Relaxed structures from a DFT study of Na on Sr's site in SrBi2Ta2O9 (Cmc21)

They can include metastable forms and reference structures, such as a clean host or a free molecule. Learned potentials proposed many of the starting structures, and made any amorphous part.

A periodic cell (Bi16NaO72Sr7Ta16, charge +1), relaxed in HSE06 with forces of up to 0.27 eV/Å left:
112
Lattice="0 0 -11.1166 0 11.1055 -5.5583 12.5713 -2.7764 0" pbc="T T T"
O 10.448 8.335 -15.465
O 1.653 8.388 -15.422
O 6.229 8.484 -15.116
O 3.91 7.295 -14.156
O 12.56 3.927 -14.118
O 8.651 4.487 -14.134
Ta 2.056 7.011 -14.088
Ta 10.496 4.135 -14.004
Sr 12.483 6.869 -14.001
Bi 5.046 4.05 -13.543
Bi 4.998 9.494 -13.455
Bi 7.548 6.772 -13.443
O 2.059 5.447 -12.836
O 10.594 2.683 -12.697
O 10.478 8.249 -12.73
O 1.666 2.681 -12.585
O 10.858 5.48 -12.638
O 1.687 8.236 -12.633
O 6.272 2.654 -12.428
O 6.324 5.416 -12.343
O 6.251 8.18 -12.339
O 3.935 3.789 -11.5
Ta 2.102 4.261 -11.367
O 0.024 9.955 -11.367
Na 12.437 -1.414 -11.279
O 8.661 1.026 -11.332
O 8.648 6.556 -11.317
O 3.907 9.254 -11.303
Ta 10.48 1.317 -11.211
Sr 12.541 4.122 -11.21
Ta 10.483 6.927 -11.224
Ta 2.066 9.663 -11.167
O 0.114 4.312 -11.138
Bi 5.031 1.652 -10.935
Bi 7.444 -1.164 -10.715
Bi 7.534 4.375 -10.682
Bi 4.996 7.155 -10.658
O 2.205 5.679 -10.045
O 2.178 0.039 -9.934
O 10.509 2.798 -9.941
O 10.916 5.575 -9.873
O 10.489 8.362 -9.938
O 10.849 -0.014 -9.836
O 1.654 8.366 -9.825
O 2.043 2.872 -9.727
O 6.218 0.183 -9.583
O 6.157 2.942 -9.624
O 6.252 8.482 -9.558
O 6.312 5.686 -9.511
O 3.315 2.439 -9.153
O 8.664 4.536 -8.572
O 0.027 6.641 -8.553
Ta 10.373 -1.39 -8.47
O 8.573 -1.065 -8.527
O 0.024 1.096 -8.539
Ta 10.493 4.163 -8.46
O 3.918 7.343 -8.541
Ta 1.865 1.229 -8.387
Sr 12.542 1.373 -8.428
Ta 2.067 6.914 -8.436
Sr 12.555 6.957 -8.411
Bi 7.425 1.232 -7.957
Bi 5.064 4.168 -7.948
Bi 7.601 6.8 -7.88
Bi 4.992 9.508 -7.923
O 2.104 5.388 -7.253
O 2.253 -0.144 -7.197
O 10.49 2.704 -7.171
O 10.433 8.235 -7.187
O 10.867 -0.087 -7.093
O 10.911 5.488 -7.094
O 1.67 8.226 -7.059
O 1.681 2.606 -7.016
O 6.108 2.606 -6.909
O 6.262 -0.148 -6.796
O 6.35 5.456 -6.771
O 6.286 8.234 -6.77
O 8.623 1.013 -5.809
O 12.56 1.588 -5.778
O 3.91 3.792 -5.754
O 8.672 6.538 -5.808
O 3.89 9.283 -5.808
O 0.002 9.975 -5.756
Ta 10.457 1.349 -5.691
Ta 2.068 4.123 -5.675
Sr 12.54 4.115 -5.672
Ta 10.524 6.939 -5.673
Ta 2.06 9.741 -5.708
Sr 12.511 -1.407 -5.583
Bi 7.514 -1.173 -5.155
Bi 4.971 1.636 -5.115
Bi 7.607 4.397 -5.099
Bi 5.02 7.146 -5.138
O 2.062 5.633 -4.457
O 2.092 0.063 -4.423
O 10.472 2.783 -4.375
O 10.853 0.02 -4.309
O 1.673 2.83 -4.27
O 10.864 5.551 -4.317
O 6.295 0.158 -4.009
O 6.282 2.919 -4.045
O 6.347 5.715 -3.997
O 12.565 -1.64 -3.006
O 8.648 -1.004 -3
O 3.89 1.805 -3.015
Ta 10.485 -1.381 -2.863
Ta 2.044 1.417 -2.856
Sr 12.535 1.381 -2.909
Bi 7.549 1.184 -2.445
O 2.139 -0.133 -1.679
O 10.901 -0.051 -1.515
O 6.281 -0.083 -1.246

A periodic cell (Bi16NaO72Sr7Ta16, charge -1), relaxed in HSE06 with forces of up to 0.16 eV/Å left:
112
Lattice="0 0 -11.1166 0 11.1055 -5.5583 12.5713 -2.7764 0" pbc="T T T"
O 10.443 8.375 -15.503
O 1.666 8.371 -15.434
O 6.251 8.483 -15.116
O 8.658 4.56 -14.133
O 0.001 6.684 -14.099
O 3.914 7.335 -14.133
Ta 10.496 4.179 -14.019
Ta 2.075 6.957 -14.018
Sr 12.57 6.957 -14.012
Bi 7.545 6.748 -13.46
Bi 5.024 9.53 -13.451
Bi 5.011 3.963 -13.449
O 10.473 2.699 -12.758
O 2.098 5.474 -12.761
O 10.479 8.26 -12.75
O 1.65 2.717 -12.641
O 10.896 5.504 -12.65
O 1.677 8.281 -12.65
O 6.251 2.628 -12.334
O 6.316 5.404 -12.34
O 6.252 8.178 -12.341
O 8.674 0.981 -11.358
O 3.897 3.754 -11.361
O 8.655 6.548 -11.356
O 3.918 9.325 -11.354
O 0 4.457 -11.329
O 0.002 9.966 -11.322
Na 12.57 -1.358 -11.166
Ta 10.522 1.354 -11.237
Ta 2.049 4.13 -11.236
Sr 0.001 6.948 -11.225
Ta 10.49 6.947 -11.242
Ta 2.082 9.725 -11.24
Bi 7.554 -1.186 -10.67
Bi 5.009 1.59 -10.667
Bi 7.547 4.365 -10.68
Bi 5.028 7.142 -10.671
O 10.476 2.835 -9.969
O 2.098 5.612 -9.972
O 10.465 8.399 -9.976
O 2.138 0.048 -9.948
O 10.906 0.049 -9.857
O 1.666 2.827 -9.857
O 10.895 5.598 -9.872
O 1.681 8.374 -9.872
O 6.317 0.152 -9.555
O 6.25 2.931 -9.561
O 6.321 5.705 -9.561
O 6.256 8.484 -9.556
O 8.667 -0.984 -8.571
O 3.907 1.799 -8.579
O 8.659 4.557 -8.57
O 0.002 6.68 -8.558
O 3.916 7.334 -8.567
Ta 10.513 -1.37 -8.485
O 0.005 1.131 -8.502
Ta 2.056 1.406 -8.483
Ta 10.498 4.18 -8.465
Ta 2.075 6.956 -8.463
Sr 0.001 4.17 -8.446
Sr 0.002 9.73 -8.442
Bi 7.551 1.19 -7.893
Bi 5.019 3.966 -7.895
Bi 7.565 6.747 -7.883
Bi 5.01 9.523 -7.879
O 2.102 -0.071 -7.194
O 10.48 2.705 -7.195
O 2.096 5.477 -7.197
O 10.443 8.222 -7.227
O 10.893 -0.047 -7.084
O 1.683 2.728 -7.082
O 10.915 5.494 -7.09
O 1.66 8.268 -7.09
O 6.323 -0.152 -6.776
O 6.247 2.623 -6.78
O 6.323 5.403 -6.78
O 6.256 8.18 -6.775
O 8.654 1.003 -5.791
O 3.92 3.777 -5.79
O 0.002 4.418 -5.768
O 8.677 6.534 -5.803
O 3.897 9.309 -5.807
O 0.004 9.991 -5.768
Sr 0 1.382 -5.672
Ta 10.496 1.372 -5.682
Ta 2.079 4.148 -5.68
Sr 0.001 6.93 -5.665
Ta 10.521 6.955 -5.685
Ta 2.052 9.734 -5.683
Bi 7.561 -1.19 -5.097
Bi 5.017 1.587 -5.101
Bi 7.552 4.369 -5.119
Bi 5.015 7.147 -5.12
O 2.106 0.07 -4.419
O 10.478 2.844 -4.414
O 2.096 5.623 -4.416
O 10.897 0.051 -4.31
O 1.678 2.827 -4.308
O 10.908 5.593 -4.318
O 6.323 0.156 -3.995
O 6.25 2.931 -3.997
O 6.32 5.71 -4.005
O 0 1.121 -3.05
O 8.677 -0.981 -3.013
O 3.896 1.791 -3.011
Ta 10.523 -1.372 -2.873
Ta 2.051 1.404 -2.871
Sr 0 4.171 -2.881
Bi 7.558 1.192 -2.328
O 2.13 -0.11 -1.671
O 10.922 -0.058 -1.524
O 6.323 -0.152 -1.217

A periodic cell (Bi16NaO72Sr7Ta16, net moment 1 μB), relaxed in HSE06 with forces of up to 0.22 eV/Å left:
112
Lattice="0 0 -11.1166 0 11.1055 -5.5583 12.5713 -2.7764 0" pbc="T T T"
O 1.633 8.407 -15.468
O 10.405 8.369 -15.491
O 6.284 8.454 -15.121
O 8.674 4.566 -14.179
O 3.899 7.36 -14.172
O 0.003 6.705 -14.115
Ta 10.507 4.178 -14.02
Ta 2.07 6.955 -14.019
Sr 0.001 9.745 -13.986
Bi 7.543 6.727 -13.471
Bi 5.037 9.514 -13.469
Bi 5.004 3.943 -13.444
O 10.476 2.726 -12.753
O 2.108 5.5 -12.754
O 10.892 5.521 -12.663
O 1.68 8.294 -12.659
O 10.485 8.282 -12.728
O 1.648 2.732 -12.642
O 6.26 2.62 -12.33
O 6.309 5.389 -12.347
O 6.254 8.163 -12.349
O 8.678 1.002 -11.37
O 3.897 3.761 -11.362
O 8.652 6.542 -11.363
O 3.922 9.321 -11.361
O 0.004 4.464 -11.34
O 0 9.958 -11.305
Ta 10.528 1.361 -11.232
Ta 2.052 4.138 -11.231
Ta 10.483 6.947 -11.236
Sr 0 6.961 -11.216
Ta 2.084 9.723 -11.236
Na 0.004 1.553 -11.148
Bi 7.562 -1.2 -10.666
Bi 5.016 1.574 -10.667
Bi 7.535 4.334 -10.699
Bi 5.016 7.133 -10.71
O 10.502 2.836 -9.952
O 2.079 5.616 -9.955
O 2.153 0.043 -9.938
O 10.908 0.056 -9.859
O 1.665 2.835 -9.856
O 10.882 5.59 -9.871
O 1.687 8.368 -9.871
O 10.456 8.377 -9.942
O 6.322 0.142 -9.559
O 6.247 2.921 -9.561
O 6.307 5.695 -9.586
O 6.279 8.452 -9.573
O 8.667 -0.965 -8.571
O 3.907 1.792 -8.578
O 8.644 4.532 -8.58
O 3.927 7.326 -8.588
Ta 10.51 -1.365 -8.48
O -0.001 1.136 -8.521
Ta 2.056 1.41 -8.481
Ta 10.482 4.184 -8.458
O 0.002 6.729 -8.499
Ta 2.095 6.963 -8.458
Sr -0.001 9.706 -8.46
Sr 0.002 4.193 -8.439
Bi 7.491 6.726 -7.963
Bi 5.097 9.537 -7.965
Bi 7.547 1.183 -7.898
Bi 4.994 3.937 -7.897
O 2.084 -0.051 -7.173
O 10.476 2.714 -7.18
O 2.104 5.49 -7.182
O 10.534 8.235 -7.163
O 10.891 -0.038 -7.084
O 1.682 2.736 -7.085
O 10.853 5.529 -7.072
O 1.719 8.304 -7.069
O 6.333 -0.166 -6.775
O 6.232 2.61 -6.771
O 6.294 5.396 -6.796
O 6.265 8.173 -6.815
O 8.652 0.994 -5.775
O 3.917 3.757 -5.781
O 0.003 4.403 -5.763
Sr 0 1.379 -5.675
Ta 10.496 1.369 -5.679
Ta 2.08 4.146 -5.678
O 8.566 6.573 -5.741
Sr 0.002 6.906 -5.695
Ta 10.357 6.944 -5.671
O 12.569 7.187 -5.694
O 4.01 9.373 -5.75
Ta 2.213 9.722 -5.673
Bi 7.585 -1.182 -5.122
Bi 5.008 1.557 -5.103
Bi 7.503 4.315 -5.132
Bi 5.062 7.111 -5.136
O 2.114 0.05 -4.388
O 10.496 2.849 -4.414
O 2.085 5.626 -4.415
O 10.944 5.63 -4.351
O 10.89 0.046 -4.301
O 1.686 2.823 -4.298
O 6.316 0.108 -3.989
O 6.242 2.897 -3.997
O 6.294 5.671 -4.006
O 0 1.12 -3.065
O 8.685 -1.006 -2.995
O 3.892 1.748 -2.989
Ta 10.532 -1.367 -2.869
Ta 2.038 1.409 -2.869
Sr 0.002 4.181 -2.89
Bi 7.579 1.19 -2.327
O 2.028 -0.096 -1.608
O 10.929 -0.044 -1.525
O 6.346 -0.159 -1.231

A periodic cell (Bi16NaO72Sr7Ta16, charge +1), relaxed in DD-RSH-CAM:
112
Lattice="0 0 -11.1166 0 11.1055 -5.5583 12.5713 -2.7764 0" pbc="T T T"
O 10.481 8.31 -15.452
O 1.645 8.365 -15.449
O 6.188 8.535 -15.12
O 3.885 7.3 -14.177
O 12.561 3.937 -14.131
O 8.677 4.48 -14.148
Ta 2.039 7.013 -14.096
Ta 10.515 4.133 -14.011
Sr 12.482 6.866 -14.015
Bi 5.051 4.048 -13.496
Bi 7.549 6.769 -13.387
Bi 4.995 9.483 -13.392
O 2.036 5.48 -12.807
O 10.627 2.7 -12.69
O 10.865 5.488 -12.658
O 1.675 8.252 -12.662
O 10.513 8.268 -12.718
O 1.663 2.711 -12.627
O 6.232 2.612 -12.44
O 6.36 5.375 -12.347
O 6.215 8.136 -12.343
O 3.912 3.781 -11.513
O 8.697 1.025 -11.359
Ta 2.087 4.265 -11.372
O 0.019 9.938 -11.372
Na 12.433 -1.414 -11.302
O 8.672 6.565 -11.338
O 3.88 9.256 -11.329
Ta 10.507 1.315 -11.219
Sr 12.541 4.122 -11.224
O 0.112 4.298 -11.154
Ta 10.502 6.926 -11.23
Ta 2.047 9.659 -11.174
Bi 5.052 1.676 -10.895
Bi 7.455 -1.155 -10.66
Bi 7.537 4.394 -10.622
Bi 4.994 7.164 -10.6
O 2.173 5.644 -10.02
O 2.136 0.001 -9.905
O 10.864 -0.028 -9.858
O 10.543 2.778 -9.934
O 10.917 5.562 -9.893
O 1.643 8.346 -9.854
O 10.521 8.343 -9.928
O 2.017 2.842 -9.761
O 6.282 0.235 -9.59
O 6.13 2.997 -9.638
O 6.212 8.53 -9.564
O 6.343 5.734 -9.513
O 3.268 2.432 -9.177
O 8.605 -1.071 -8.552
O 8.688 4.529 -8.59
O 0.025 6.658 -8.564
O 3.891 7.35 -8.56
Ta 10.4 -1.391 -8.477
O 0.016 1.103 -8.545
Ta 10.51 4.161 -8.465
Ta 1.85 1.234 -8.39
Sr 12.541 1.386 -8.443
Ta 2.049 6.92 -8.442
Sr 12.554 6.959 -8.428
Bi 7.444 1.213 -7.902
Bi 5.064 4.146 -7.892
Bi 4.99 9.5 -7.867
Bi 7.593 6.791 -7.826
O 2.199 -0.113 -7.169
O 10.522 2.721 -7.163
O 2.068 5.425 -7.228
O 10.472 8.259 -7.173
O 10.878 -0.074 -7.116
O 10.916 5.499 -7.114
O 1.656 8.247 -7.087
O 1.653 2.628 -7.047
O 6.067 2.553 -6.928
O 6.307 -0.193 -6.799
O 6.38 5.412 -6.775
O 6.251 8.194 -6.774
O 8.651 1.014 -5.819
O 12.559 1.579 -5.786
O 3.88 3.786 -5.8
O 8.692 6.545 -5.826
O 12.57 7.177 -5.763
O 3.861 9.285 -5.83
Ta 10.476 1.348 -5.697
Ta 2.047 4.119 -5.682
Sr 12.539 4.112 -5.688
Ta 10.536 6.937 -5.677
Ta 2.041 9.74 -5.712
Sr 12.51 -1.414 -5.597
Bi 7.519 -1.165 -5.099
Bi 4.97 1.645 -5.063
Bi 5.024 7.156 -5.085
Bi 7.61 4.406 -5.047
O 2.057 0.026 -4.399
O 10.505 2.765 -4.367
O 2.034 5.597 -4.43
O 10.864 0.008 -4.331
O 1.664 2.808 -4.303
O 10.871 5.54 -4.337
O 6.243 2.971 -4.057
O 6.339 0.205 -4.011
O 6.382 5.758 -3.996
O 12.565 -1.629 -3.017
O 8.674 -1 -3.015
O 3.865 1.795 -3.041
Ta 10.507 -1.381 -2.868
Ta 2.029 1.418 -2.864
Sr 12.541 1.386 -2.933
Bi 7.555 1.161 -2.388
O 2.102 -0.098 -1.648
O 10.913 -0.037 -1.542
O 6.312 -0.119 -1.238

A periodic cell (Bi16NaO72Sr7Ta16, charge -1), relaxed in DD-RSH-CAM with forces of up to 0.17 eV/Å left:
112
Lattice="0 0 -11.1166 0 11.1055 -5.5583 12.5713 -2.7764 0" pbc="T T T"
O 1.658 8.359 -15.456
O 10.474 8.35 -15.488
O 6.214 8.528 -15.123
O 8.685 4.555 -14.153
O 3.887 7.331 -14.153
O 0 6.7 -14.11
Ta 10.516 4.177 -14.026
Ta 2.055 6.955 -14.026
Sr 12.57 6.965 -14.024
Bi 5.008 3.951 -13.396
Bi 7.546 6.735 -13.407
Bi 5.023 9.518 -13.4
O 10.503 2.724 -12.744
O 2.068 5.5 -12.746
O 10.904 5.516 -12.673
O 1.669 8.293 -12.673
O 10.509 8.283 -12.735
O 6.216 2.583 -12.341
O 6.352 5.358 -12.346
O 6.215 8.132 -12.348
O 8.7 0.985 -11.376
O 3.871 3.758 -11.379
O 8.681 6.552 -11.375
O 3.892 9.33 -11.374
O 0 4.443 -11.339
O 0.002 9.949 -11.332
Na 12.57 -1.359 -11.181
Ta 10.541 1.353 -11.243
Ta 2.03 4.129 -11.241
Sr 0.001 6.938 -11.239
Ta 10.51 6.948 -11.248
Ta 2.061 9.725 -11.246
Bi 7.556 -1.174 -10.618
Bi 5.006 1.6 -10.616
Bi 7.549 4.377 -10.627
Bi 5.026 7.154 -10.618
O 10.505 2.811 -9.955
O 2.069 5.589 -9.958
O 10.495 8.373 -9.963
O 2.107 0.022 -9.931
O 10.914 0.037 -9.878
O 1.658 2.815 -9.877
O 10.903 5.586 -9.894
O 1.673 8.362 -9.895
O 6.353 0.197 -9.562
O 6.212 2.977 -9.568
O 6.358 5.751 -9.567
O 6.22 8.529 -9.563
O 8.692 -0.989 -8.591
O 3.882 1.795 -8.597
O 8.686 4.553 -8.59
O 0.002 6.697 -8.569
O 3.889 7.33 -8.587
Ta 10.531 -1.372 -8.492
O 0.005 1.146 -8.51
Ta 2.038 1.404 -8.49
Sr 0.001 4.179 -8.46
Ta 10.518 4.178 -8.471
Ta 2.055 6.954 -8.469
Sr 0.002 9.74 -8.455
Bi 7.553 1.179 -7.841
Bi 5.018 3.954 -7.842
Bi 7.568 6.736 -7.831
Bi 5.008 9.512 -7.827
O 2.072 -0.047 -7.179
O 10.51 2.729 -7.181
O 2.066 5.502 -7.183
O 10.473 8.247 -7.211
O 10.901 -0.035 -7.108
O 1.674 2.741 -7.106
O 10.922 5.507 -7.112
O 1.653 8.281 -7.113
O 6.36 -0.198 -6.783
O 6.211 2.577 -6.787
O 6.36 5.358 -6.787
O 6.219 8.135 -6.781
O 8.681 1.007 -5.811
O 3.893 3.781 -5.809
O 0.002 4.402 -5.778
O 8.702 6.539 -5.821
O 3.873 9.314 -5.824
O 0.004 9.97 -5.776
Sr -0.001 1.373 -5.685
Ta 10.516 1.372 -5.689
Ta 2.059 4.149 -5.687
Sr 0.001 6.921 -5.68
Ta 10.539 6.957 -5.69
Ta 2.035 9.736 -5.689
Bi 7.553 4.379 -5.067
Bi 5.014 7.159 -5.068
Bi 7.565 -1.178 -5.044
Bi 5.014 1.598 -5.048
O 2.076 0.045 -4.405
O 10.508 2.821 -4.401
O 2.066 5.599 -4.403
O 10.905 0.039 -4.333
O 1.67 2.815 -4.331
O 10.916 5.581 -4.34
O 6.36 0.201 -4.001
O 6.213 2.977 -4.004
O 6.357 5.755 -4.012
O 0 1.137 -3.061
O 8.703 -0.985 -3.031
O 3.871 1.786 -3.03
Ta 10.541 -1.374 -2.879
Ta 2.032 1.402 -2.878
Sr 0 4.181 -2.896
Bi 7.56 1.181 -2.275
O 2.1 -0.085 -1.655
O 10.926 -0.041 -1.551
O 1.646 2.734 -1.552
O 6.36 -0.197 -1.224

A periodic cell (Bi16NaO72Sr7Ta16, net moment 1 μB), relaxed in DD-RSH-CAM:
112
Lattice="0 0 -11.1166 0 11.1055 -5.5583 12.5713 -2.7764 0" pbc="T T T"
O 10.43 8.346 -15.479
O 1.631 8.397 -15.495
O 6.251 8.495 -15.125
O 8.696 4.558 -14.196
O 3.876 7.352 -14.192
O 0.003 6.721 -14.127
Ta 10.525 4.179 -14.029
Ta 2.052 6.956 -14.027
Sr 0.001 9.75 -14.003
Bi 5.003 3.932 -13.39
Bi 7.546 6.712 -13.413
Bi 5.037 9.501 -13.412
O 1.652 2.751 -12.669
O 10.505 2.753 -12.742
O 2.079 5.527 -12.741
O 10.898 5.534 -12.687
O 1.673 8.308 -12.684
O 10.516 8.304 -12.714
O 6.216 8.115 -12.355
O 6.228 2.577 -12.333
O 6.344 5.343 -12.348
O 8.702 1.014 -11.385
O 3.874 3.769 -11.376
O 0.004 4.449 -11.351
O 8.677 6.55 -11.382
O 3.898 9.327 -11.379
O 0.001 9.941 -11.315
Ta 10.545 1.364 -11.237
Na 0.004 1.567 -11.163
Ta 2.035 4.141 -11.236
Ta 10.501 6.947 -11.243
Sr 0 6.951 -11.235
Ta 2.067 9.724 -11.243
Bi 5.014 7.146 -10.655
Bi 7.561 -1.188 -10.614
Bi 5.02 1.582 -10.618
Bi 7.536 4.343 -10.643
O 2.13 0.019 -9.925
O 10.91 0.046 -9.881
O 1.663 2.825 -9.878
O 10.533 2.816 -9.939
O 2.047 5.595 -9.941
O 10.891 5.577 -9.894
O 1.679 8.355 -9.895
O 10.489 8.352 -9.93
O 6.354 0.183 -9.562
O 6.211 2.962 -9.566
O 6.342 5.739 -9.589
O 6.246 8.496 -9.575
O 8.692 -0.974 -8.592
O 3.882 1.784 -8.598
O 8.67 4.523 -8.6
O 3.899 7.319 -8.607
Ta 10.53 -1.369 -8.487
O -0.001 1.147 -8.532
Ta 2.037 1.405 -8.489
Sr 0.001 4.197 -8.452
Ta 10.502 4.185 -8.463
O 0.002 6.745 -8.51
Ta 2.073 6.964 -8.462
Sr -0.001 9.716 -8.48
Bi 7.493 6.71 -7.915
Bi 5.098 9.528 -7.916
Bi 7.548 1.173 -7.846
Bi 4.991 3.923 -7.844
O 2.055 -0.029 -7.159
O 10.509 2.738 -7.165
O 2.07 5.515 -7.167
O 10.897 -0.026 -7.109
O 1.676 2.748 -7.11
O 10.858 5.545 -7.095
O 1.711 8.321 -7.093
O 10.56 8.258 -7.146
O 6.371 -0.212 -6.783
O 6.197 2.563 -6.776
O 6.327 5.349 -6.803
O 6.225 8.125 -6.826
O 8.677 0.997 -5.794
O 3.891 3.763 -5.799
O 0.003 4.389 -5.772
O 8.584 6.582 -5.761
O 3.99 9.383 -5.771
Sr 0 1.373 -5.689
Ta 10.515 1.368 -5.686
Ta 2.061 4.144 -5.684
Sr 0.002 6.901 -5.706
Ta 10.368 6.945 -5.678
O 12.569 7.178 -5.707
Ta 2.201 9.724 -5.681
Bi 7.59 -1.174 -5.071
Bi 7.505 4.327 -5.078
Bi 5.055 7.125 -5.082
Bi 5.005 1.565 -5.048
O 2.082 0.024 -4.375
O 10.527 2.823 -4.4
O 2.054 5.6 -4.4
O 10.946 5.62 -4.377
O 10.895 0.032 -4.324
O 1.68 2.808 -4.321
O 6.348 0.148 -3.993
O 6.209 2.936 -4.001
O 6.327 5.711 -4.008
O 0 1.137 -3.075
O 8.712 -1.01 -3.016
O 3.867 1.742 -3.008
Ta 10.55 -1.372 -2.872
Ta 2.021 1.405 -2.872
Sr 0.003 4.189 -2.904
Bi 7.576 1.18 -2.269
O 2.001 -0.073 -1.591
O 10.925 -0.024 -1.552
O 6.385 -0.207 -1.24
